Calculated properties

formula  space group  method  V/N [Å3/atom]  measured
Ca$_4$Mg$_3$  #139  r2SCAN  33.4  -
RuNi$_4$Al$_5$  #123  r2SCAN  12.1  -
RhPt$_3$  #123  r2SCAN  14.9  -
cubic Mg$_2$Ge  -  vdW-DF  22.9  -
Mg$_2$GeO$_4$  #148  r2SCAN  13.3  Mg2GeO4 (Fd-3m): volume = 10.01 Å³/atom (diffraction)
ZrHf$_2$Se$_3$S$_3$  #8  r2SCAN+D3(BJ)  23.9  -
potarite (PdHg)  -  PBEsol  17.1  volume = 16.95 Å³/atom (diffraction)
NaTcCl$_6$  #166  PET-MAD-S 1.6 (machine-learned potential)  30.9  -